First-principles data

- LuAuAl (P31m): r2SCAN unit-cell parameter a 7.103 Å, c lattice constant 4.080 Å
- wurtzite gallium(III) arsenide (#186): r2SCAN unit-cell parameter a 3.994 Å, c lattice constant 6.582 Å; vs experiment: a = 3.989, c = 6.564 Å (powder)
- AlSc2GaN4 (#10): r2SCAN unit-cell parameter a 5.253 Å, cell length b 3.079 Å, c lattice constant 5.337 Å, density ρ 4.963 g/cm³, mean NN distance 2.131 Å, mean separation ⟨d⟩ between gallium and its 6 closest neighbors 2.139 Å
- ζ-Ti4N3, O atom occupying a N lattice site (site 2 of 2), 1/12 substitution: r2SCAN unit-cell parameter a 2.993 Å, c lattice constant 28.90 Å, avg. dopant–NN distance (6 neighbors) 2.140 Å, relative change in volume per atom 0.035 %
- PdTe2 (palladium ditelluride) (#205), S atom occupying a Te lattice site, 1/16 substitution: r2SCAN unit-cell parameter a 6.618 Å, avg. dopant–NN distance (4 neighbors) 2.653 Å, relative change in volume per atom -1.583 %
- Hf6CrSn2 (#189): r2SCAN unit-cell parameter a 7.890 Å, c lattice constant 3.478 Å, density ρ 12.04 g/cm³, mean NN distance 2.821 Å, mean separation ⟨d⟩ between tin and its 9 closest neighbors 3.029 Å
- Hf4NiGe (#97): r2SCAN unit-cell parameter a 6.470 Å, c lattice constant 5.328 Å, density ρ 12.59 g/cm³, mean NN distance 2.737 Å, shortest interatomic distance d_min 2.664 Å
- cubic Laves phase HfCo2, Fe atom occupying a Co lattice site, 1/16 substitution: r2SCAN unit-cell parameter a 6.889 Å, avg. dopant–NN distance (6 neighbors) 2.422 Å, relative change in volume per atom 0.468 %